- CaCdO4Sn2 in Pm: DFT-LDA a-axis lattice constant 5.064 angstrom, lattice parameter b 3.666 angstrom, c-axis length 7.703 angstrom, density ρ 5.421 g cm⁻³, mean nearest-neighbour (NN) spacing 2.124 angstrom, β (conventional cell) 103.5 deg
- HfO6Pb2Sn in P4mm, ordering with P4mm symmetry, 33% of pairs unlike: r2SCAN meta-GGA density ρ 9.607 g cm⁻³, mean nearest-neighbour (NN) spacing 2.143 angstrom
- AgCu6In5 in P3m1: MACE-MPA-0 (machine-learned potential) (remark: without LO-TO splitting) highest optical phonon frequency at Γ 203 cm-1
- BiSbTe2 in P3m1, +2.4% [1-100] uniaxial strain, lateral dimensions fixed: DFT-LDA E_strain 3.763 meV/atom, σ_uniaxial (tensile > 0) 1.499 GPa
- ordered Hf0.25Zr0.75Si2 in C222: PET-MAD-S 1.6 (machine-learned potential) atomic volume 16.5 Å³ per atom
- FeO3Pt in Cmcm, under 4 GPa: rev-vdW-DF2 DOS within ~0.2 eV of E_F 0.640 states/eV per atom, spin polarisation in the vicinity of the Fermi level -99.43 %, maximum spin magnetic moment on a single atom 3.616 μB
- β-silicon nitride in P6_3/m, uniaxial strain ∥ [0001]: -0.5%: SevenNet-l3i5 (machine-learned potential) E_strain 0.385 meV/atom, σ_uniaxial (tensile > 0) -2.334 GPa
- NaCl-type silver chloride: GW (G0W0 from LDA) calculated bandgap 2.38 eV [measured: band gap = 3.2 eV (indirect)]
- AlB5N4P2 in P3m1: rev-vdW-DF2 a-axis lattice constant 2.872 angstrom, c-axis length 19.43 angstrom, density ρ 2.381 g cm⁻³, mean nearest-neighbour (NN) spacing 1.683 angstrom, shortest P–neighbor distance in the first coordination shell 1.732 angstrom, longest P–X distance (X = first-shell neighbor) 1.734 angstrom
- SiGe3O8 in Immm, +3% biaxial strain in the (001) plane, other dimensions held: DFT (PBEsol) mean nearest-neighbour (NN) spacing 1.874 angstrom, shortest O–neighbor distance in the first coordination shell 1.811 angstrom, longest O–X distance (X = first-shell neighbor) 1.935 angstrom
- GaIr3 in Pm-3m: r2SCAN meta-GGA atomic volume 14.3 Å³ per atom
- Ge3SSeTe in I4mm: DFT (PBE) atomic volume 24.2 Å³ per atom
- BiINb in P3m1: PBE+D3(BJ) atomic volume 26.7 Å³ per atom
- RhCo in R-3m: DFT (PBEsol) atomic volume 12.1 Å³ per atom
- TaWMo in Fmm2, +3% uniaxial strain along [100]: DFT (PBEsol) DOS within ~0.2 eV of E_F 0.503 states/eV per atom, average v_F 7.125 10⁵ m/s
- silver(I,III) oxide in P4_2/mmc: RPBE atomic volume 15.8 Å³ per atom [measured: AgO (C2/c): volume = 13.31 Å³/atom (diffraction)]
- Cs4Ge3S3 in Fmm2: r2SCAN meta-GGA longest S–X distance (X = first-shell neighbor) 2.517 angstrom
- arsenic selenide in C2/m, +1.5% (100) biaxial strain: DFT-LDA atomic volume 22.6 Å³ per atom [measured: unstrained As2Se3 (C2/m): volume = 23.13 Å³/atom (diffraction)]
- ordered InSb0.75P0.25 in P-43m, constrained to the In4As3P lattice: MACE-MPA-0 (machine-learned potential) Hill shear modulus 11.67 GPa, E_Hill 33.46 GPa, C11 91.94 GPa, C12 79.49 GPa, C44 17.76 GPa, ν_VRH 0.433
- FeCu3 in P4/mmm, +2.4% biaxial strain in the (001) plane: r2SCAN+rVV10 total magnetic moment per atom 0.00 μB/atom
- CsCl-type AgMg, +3% (001) biaxial strain: PET-OMAD-S (machine-learned potential) E_strain 5.453 meV/atom, average in-plane normal stress (+ tensile, − compressive) 1.735 GPa
- Ge3HfO8 in C2/m: DFT (PBE) hole effective mass (harmonic mean over directions) 1.574 m_e
- YP in Fm-3m: HSE06 hybrid DFT calculated bandgap 0.00 eV [measured: band gap = 1.0 eV]
- Ba2O6SnTi in P4/mmm, under 4 GPa: DFT (PBEsol) atomic volume 13.0 Å³ per atom